Al4P3N (space group P-43m); PBE; average volume per atom: 17.7 Å^3/atom
tetragonal SnHfO4 (space group P-42_1m), -3% [110] uniaxial strain; SevenNet-0 (machine-learned potential); average volume per atom: 12.4 Å^3/atom
orthorhombic lanthanum gallate (LaGaO3) (space group Imma), biaxially strained by +0.75% in the (010) plane; PET-MAD-S 1.6 (machine-learned potential); average volume per atom: 11.9 Å^3/atom; vs expt.: unstrained LaGaO3 (Pnma): volume 11.74 Å³/atom (diffraction)
LaScO3 (space group I4/mcm), at 2.5 GPa; SevenNet-0+D3(BJ) (machine-learned potential); average volume per atom: 12.9 Å^3/atom; vs expt.: LaScO3 (Pnma) at ambient pressure: volume 13.31 Å³/atom (diffraction)